Calculated properties

According to r2SCAN, Mn$_3$PtPdNi$_7$ [Fmmm, No. 69] has a computed E$_g$ of 0.00 eV.
At the r2SCAN level, WPd$_9$Au$_2$ [I4/mmm, No. 139] shows a computed E$_g$ of 0.00 eV.
According to rev-vdW-DF2, cubic Ba2BiTaO6 [Fm-3m] has a computed E$_g$ of 2.73 eV. Measurements on Ba2BiTaO6 (R-3) find a band gap of 3.2 eV (film, 40 nm, optical absorption).
According to LDA, Ni$_2$In [Cmcm, No. 63] (uniaxial ε_[100] = +3%, ε$_⊥$ = 0) has a computed E$_g$ of 0.00 eV.
According to LDA, Cs4F3Br [Pmmm] has a computed E$_g$ of 4.08 eV.
According to HSE06+D3, Ga$_2$TeS [P$\bar{3}$m1, No. 164] has a computed E$_g$ of 0.73 eV.
According to PBE0, ZnCd$_2$Sn$_3$O$_6$ [P4mm, No. 99] (2 GPa) has a computed E$_g$ of 1.66 eV.
At the r2SCAN level, CoCu$_2$ [P2$_1$/m, No. 11] (remark: not the ground state) shows a computed E$_g$ of 0.00 eV.